First-principles data

Ga2Al4PAs5 (P3m1) was studied in PBEsol, where its mean electron mass equals 0.10 electron masses. Within PBEsol, orthorhombic TeSnO4 (Cmmm) is found to have an energy of formation of -1.31 eV per atom. Within r2SCAN, tetragonal SrFeNSe2 (P4/mmm) (remark: doubtful: it includes the strain energy of another functional's geometry) is found to have an energy of formation of -0.57 eV per atom. 2H delafossite AgInO2 (under biaxial strain of -1% in the (0001) plane) was studied in PET-OMAD-S+D3(BJ) (machine-learned potential), where its energy relative to the unstrained cell equals 1.788 meV/atom and its mean in-plane stress, positive in tension equals -2.034 GPa. Within SCAN, hexagonal Mn6AlBSb (P-6) (nonmagnetic calculation) (remark: doubtful: it includes the strain energy of another functional's geometry) is found to have an energy relative to the ferromagnetic start of 616.6 meV per Mn atom. trigonal ordered In0.75Ga0.25Se (P3m1) was studied in PBE+D3(BJ), where its volume equals 28.2 Å³ per atom. Within LDA, trigonal ordered Cd0.5Hg0.5S (P3m1) (under biaxial strain of +1.5% in the (0001) plane) (remark: without LO-TO splitting) is found to have a top optical phonon of 303 cm⁻¹. trigonal ordered Ge0.25Si0.75 (P3m1) (under biaxial strain of +1.5% in the (0001) plane) was studied in LDA (remark: doubtful: the gap is so narrow that the bands may be inverted), where its mean electron mass equals 0.28 electron masses. monoclinic SnCSiO6 (P2) was studied in SevenNet-l3i5 (machine-learned potential), where its lowest optical phonon at the zone centre (negative if imaginary) equals -156.4 cm⁻¹. orthorhombic MnS2 (Pnma) (under biaxial strain of -0.8% in the (001) plane) was studied in PBEsol, where its longest distance from S to its first shell of neighbours equals 2.302 Å and its strain normal to the (001) plane equals 0.774 %. h-BN (under biaxial strain of +0.75% in the (0001) plane) was studied in GFN1-xTB (tight binding), where its volume equals 9.3 Å³ per atom. Experimentally, unstrained BN (P63/mmc) has a volume of 9.04 Å³/atom (diffraction). Ge3Si3N8 (P-6) (+1% uniaxial strain along [0001]) was studied in PBEsol, where its calculated smallest direct gap equals 3.119 eV.